{"formula": "intermetallic NbPtCu4", "sg": "F-43m", "case": "+0.8% (110) biaxial strain", "xc": "DFT-PBEsol", "remark": "without LO-TO splitting", "top optical phonon [cm⁻¹]": 381}
{"formula": "intermetallic MgPd2Sn", "sg": "Fm-3m", "xc": "PET-OMat-S (machine-learned potential)", "remark": "without LO-TO splitting", "top optical phonon [cm⁻¹]": 230}
{"formula": "ordered In0.6Ga0.4P0.6As0.4", "sg": "Imm2", "xc": "DFT (r2SCAN)", "remark": "without LO-TO splitting", "top optical phonon [cm⁻¹]": 345}
{"formula": "RbLiSe", "sg": "P-6m2", "xc": "DFT-PBEsol", "remark": "without LO-TO splitting", "top optical phonon [cm⁻¹]": 356}
{"formula": "tantalum niobium silicide Ta2NbSi2", "sg": "P4/mbm", "xc": "hybrid DFT (HSE06)", "remark": "without LO-TO splitting", "top optical phonon [cm⁻¹]": 480}
{"formula": "intermetallic TaVPd10", "sg": "C2/m", "xc": "PET-OMat-S (machine-learned potential)", "remark": "without LO-TO splitting", "top optical phonon [cm⁻¹]": 226}
{"formula": "ScPt2Si2", "sg": "C2/m", "xc": "HSE12", "remark": "without LO-TO splitting", "top optical phonon [cm⁻¹]": 465}
{"formula": "Ba5Bi2OS", "sg": "P4/mmm", "xc": "DFT (r2SCAN)", "remark": "without LO-TO splitting", "top optical phonon [cm⁻¹]": 253}
{"formula": "Al3P2Sb", "sg": "P-4m2", "xc": "hybrid DFT (HSE06)", "remark": "without LO-TO splitting", "top optical phonon [cm⁻¹]": 451}
{"formula": "copper silicide Cu4Si", "sg": "I-42m", "xc": "DFT-PBEsol", "remark": "without LO-TO splitting", "top optical phonon [cm⁻¹]": 453}
{"formula": "CaPN", "sg": "P21/m", "xc": "hybrid DFT (HSE06)", "remark": "without LO-TO splitting", "top optical phonon [cm⁻¹]": 990}
{"formula": "gallium telluride Ga2Te3", "sg": "Cc", "xc": "DFT (r2SCAN)", "remark": "without LO-TO splitting", "top optical phonon [cm⁻¹]": 237}
{"formula": "RbCaH2F", "sg": "P4/mmm", "xc": "hybrid DFT (HSE06)", "remark": "without LO-TO splitting", "top optical phonon [cm⁻¹]": 1114}
{"formula": "Au2HgSiTe4", "sg": "I-42m", "xc": "PET-OMat-S (machine-learned potential)", "remark": "without LO-TO splitting", "top optical phonon [cm⁻¹]": 304}
{"formula": "CsMgSbBr6", "sg": "P312", "case": "at p = 6 GPa", "xc": "HISS", "remark": "without LO-TO splitting", "top optical phonon [cm⁻¹]": 296}
{"formula": "intermetallic Hf2ZrRh", "sg": "P4/mmm", "xc": "vdW-DF3-opt2", "remark": "without LO-TO splitting", "top optical phonon [cm⁻¹]": 188}
{"formula": "tantalum cobalt boride TaCo2B2", "sg": "I4/mmm", "case": "-2.25% (110) biaxial strain", "xc": "SevenNet-l3i5 (machine-learned potential)", "remark": "without LO-TO splitting", "top optical phonon [cm⁻¹]": 841}
{"formula": "intermetallic NbW3", "sg": "Immm", "case": "at p = 2 GPa", "xc": "SevenNet-0 (machine-learned potential)", "remark": "without LO-TO splitting", "top optical phonon [cm⁻¹]": 189}
{"formula": "intermetallic RuPt2", "sg": "I4/mmm", "xc": "DFT-PBEsol", "remark": "without LO-TO splitting", "top optical phonon [cm⁻¹]": 173}
{"formula": "MgLa2HfO6", "sg": "C2/m", "xc": "MACE-MPA-0 (machine-learned potential)", "remark": "without LO-TO splitting", "top optical phonon [cm⁻¹]": 679}
{"formula": "tetragonal rutile SnO2", "xc": "DFT-PBEsol", "remark": "without LO-TO splitting", "top optical phonon [cm⁻¹]": 733, "experimental value": "highest zone-centre phonon = 776 cm⁻¹ (rutile, single crystal, B2g, Raman)"}
{"formula": "Na3VO4", "sg": "P-43m", "xc": "vdW-DF", "remark": "without LO-TO splitting", "top optical phonon [cm⁻¹]": 775}
{"formula": "SnCl3Br", "sg": "Pmn21", "case": "at 1.5 GPa", "xc": "rVV10", "remark": "without LO-TO splitting", "top optical phonon [cm⁻¹]": 361}
{"formula": "intermetallic Mg3Zn2Cu", "sg": "Cmmm", "case": "lattice parameters set to Mg3Au2Cu values", "xc": "DFT-PBEsol", "remark": "without LO-TO splitting", "top optical phonon [cm⁻¹]": 266}
{"formula": "tantalum vanadium carbide TaV2C2", "sg": "R-3m", "xc": "PET-OMAD-S (machine-learned potential)", "remark": "without LO-TO splitting", "top optical phonon [cm⁻¹]": 664}
{"formula": "manganese scandium oxide MnSc2O", "sg": "R3m", "xc": "DFT (r2SCAN)", "remark": "without LO-TO splitting", "top optical phonon [cm⁻¹]": 383}
{"formula": "ordered In0.25Ga0.75N", "sg": "Pmm2", "xc": "BEEF-vdW", "remark": "without LO-TO splitting", "top optical phonon [cm⁻¹]": 643}
{"formula": "cubic BaZrO3", "sg": "Pm-3m", "case": "-1% strain applied along the [001] axis", "xc": "DFT-PBEsol", "remark": "without LO-TO splitting", "top optical phonon [cm⁻¹]": 537, "experimental value": "unstrained BaZrO3 (cubic perovskite, Pm-3m): highest zone-centre phonon = 516 cm⁻¹ (single crystal, infrared reflectivity with Kramers-Kronig analysis)"}
{"formula": "Ga4PAs2Sb", "sg": "R3m", "xc": "GFN1-xTB (tight binding)", "remark": "without LO-TO splitting", "top optical phonon [cm⁻¹]": 325}
{"formula": "LuSb2O4Cl", "sg": "P4/mmm", "xc": "DFT (r2SCAN)", "remark": "without LO-TO splitting", "top optical phonon [cm⁻¹]": 577}
{"formula": "Sr3SSe2", "sg": "P-3m1", "xc": "DFT (LDA)", "remark": "without LO-TO splitting", "top optical phonon [cm⁻¹]": 238}
{"formula": "Ba2IrCu", "sg": "R3m", "xc": "PET-OMAD-S (machine-learned potential)", "remark": "without LO-TO splitting", "top optical phonon [cm⁻¹]": 193}